Calculated properties

[r²SCAN] tetragonal TaNi2Ru intermetallic [P4/mmm]: nearest neighbours (Ni–Ni) = 2.59 Å, nearest neighbours (Ta–Ru) = 2.59 Å
[r²SCAN] tetragonal Fe2AlGe (iron aluminum germanide) [P4/mmm]: electrons per atom (filled shells, Fe 3d) = 7.0, band centre from the Fermi level (filled shells, Fe 3d) = -2.12 eV, electrons per atom (filled shells, Al 3p) = 2.3, band centre from the Fermi level (filled shells, Al 3p) = -4.28 eV, electrons per atom (filled shells, Ge 4s) = 1.3, band centre from the Fermi level (filled shells, Ge 4s) = -9.91 eV
[r2SCAN shifted to the HSE06 gap] tetragonal LuSb2O4Cl [P4/mmm]: refractive index at 589 nm (across c) = 2.44, refractive index at 589 nm (along c) = 2.39
[r²SCAN] MgVRhIr [P4mm]: shear modulus = 81.3 GPa, Young's modulus = 211 GPa, Poisson ratio = 0.30, density = 10.7 g/cm³, hydrostatic bulk modulus = 169 GPa, universal anisotropy index = 1.4
[r2SCAN+rVV10] triclinic C6H9N15O4 [P-1]: volume = 9.2 Å³/atom [expt.: volume 9.53 Å³/atom (102 K, diffraction)]
[r²SCAN] hexagonal Hf4GaSnC2 (hafnium gallium tin carbide) [P-6m2]: interband ε2 (3 eV) = 13, interband ε2 (5 eV) = 9.3
[r²SCAN] La8Au2Si [C2/m] (remark: metallic, and in good metals electrons carry most of the heat): bulk over shear modulus = 2.27, longitudinal sound speed = 2.75 km/s, transverse sound speed = 1.45 km/s, mean sound speed = 1.62 km/s, Debye temperature = 154 K, minimum lattice thermal conductivity = 0.32 W/(m K)
[r2SCAN+rVV10] triclinic C14H36Cd2Cl8N6 [P-1]: nearest neighbours (N–H) = 1.03 Å, nearest neighbours (H–C) = 1.09 Å, nearest neighbours (N–C) = 1.46 Å, nearest neighbours (H–Cl) = 2.20 Å, nearest neighbours (Cd–Cl) = 2.44 Å
[r²SCAN] BaTi2P2O [P4/mmm]: mean Bader charge (Ba) = 1.40 e, mean Bader charge (Ti) = 1.61 e, mean Bader charge (P) = -1.62 e, mean Bader charge (O) = -1.38 e
[r2SCAN+rVV10] orthorhombic C4H8N2O4 [Pbca]: mean Bader basin volume (C) = 5.5 Å³, mean Bader basin volume (H) = 3.8 Å³, mean Bader basin volume (O) = 16.0 Å³, mean Bader basin volume (N) = 13.7 Å³
[r²SCAN] orthorhombic K2AgAuO4 (potassium silver gold oxide) [Amm2]: mean Bader charge (K) = 0.86 e, mean Bader charge (Ag) = 1.11 e, mean Bader charge (Au) = 1.07 e, mean Bader charge (O) = -0.98 e
[r²SCAN] B33 TiNi [Cmcm]: plasma frequency = 2.94 eV, rms Fermi velocity = 3.54 ×10⁵ m/s, resistivity times mean free path = 21.4 ×10⁻¹⁶ Ω m², lowest plasma frequency = 2.54 eV, highest plasma frequency = 3.25 eV, resistivity times mean free path along best axis = 18.2 ×10⁻¹⁶ Ω m²
[r²SCAN] hexagonal GdPdHg intermetallic [P-62m]: mean Bader charge (Gd) = 1.59 e, mean Bader charge (Pd) = -0.96 e, mean Bader charge (Hg) = -0.64 e
[r2SCAN+rVV10] monoclinic NH4BAsO4F [Cc]: electron effective mass = 0.65 m_e
[r2SCAN+rVV10] triclinic TeSe [P1]: bulk over shear modulus = 1.64, longitudinal sound speed = 2.70 km/s, transverse sound speed = 1.56 km/s, mean sound speed = 1.74 km/s, Debye temperature = 166 K, minimum lattice thermal conductivity = 0.33 W/(m K)
[r²SCAN] LaFe5As3 [Cmcm]: formation energy = -0.40 eV/atom
[r²SCAN] monoclinic CaAuO2 (calcium gold oxide) [C2/m]: mean Bader charge (Ca) = 1.60 e, mean Bader charge (Au) = 0.70 e, mean Bader charge (O) = -1.15 e
[HSE] cubic La2U2O7 (lanthanum uranium oxide) [Fd-3m]: computed least direct gap = 0.93 eV
[r²SCAN] orthorhombic PdPtZn6 intermetallic [Fmmm]: resistivity times mean free path along worst axis = 12.8 ×10⁻¹⁶ Ω m²
[r2SCAN+rVV10] alpha-germanium telluride: electron effective mass = 0.17 m_e
[r2SCAN+rVV10 shifted to the HSE06 gap] Cu3TaTe3Se [R3m]: refractive index at 589 nm (across c) = 3.46, refractive index at 589 nm (along c) = 3.33
[r²SCAN] Sc5Ge2Bi2 [Cmce]: computed band gap with spin-orbit coupling = 0.00 eV
[r²SCAN] trigonal AgMoSbO6 [P-31c]: formation energy = -1.44 eV/atom
[r²SCAN] tetragonal Rb2PaF6 (rubidium protactinium fluoride) [P4_2/mnm]: volume = 23.9 Å³/atom
[r2SCAN+rVV10] InCrS3 [P21/m]: mean Bader charge (In) = 1.37 e, mean Bader charge (Cr) = 1.41 e, mean Bader charge (S) = -0.93 e
[r2SCAN+rVV10] tetragonal Sr2Pd3AuBi4 intermetallic [P-4m2]: permittivity at 633 nm (ε1) = -3.6, permittivity at 633 nm (ε2) = 10
[r²SCAN] tetragonal La4Al intermetallic [I4/m]: reflectance (450 nm) = 71 %, reflectance (550 nm) = 70 %, reflectance (633 nm) = 69 %, reflectance (650 nm) = 69 %
[HSE] monoclinic K2Na2IO6 [C2/m]: computed band gap = 1.16 eV
[r2SCAN shifted to the HSE06 gap] orthorhombic PbP6N12H4 [Fmm2]: refractive index at 589 nm (along a) = 2.02, refractive index at 589 nm (along b) = 2.04, refractive index at 589 nm (along c) = 2.03
[r²SCAN] orthorhombic TlSrInF6 (thallium strontium indium fluoride) [Imma]: formation energy = -3.04 eV/atom
[r2SCAN+rVV10] orthorhombic thallium triiodide (TlI3) [Pnma]: elastic constant (C44) = 3.9 GPa, elastic constant (C55) = 11.7 GPa, elastic constant (C66) = 8.0 GPa
[r²SCAN] SrCu2(TeO3)2Cl2 [P21]: electron effective mass = 4.70 m_e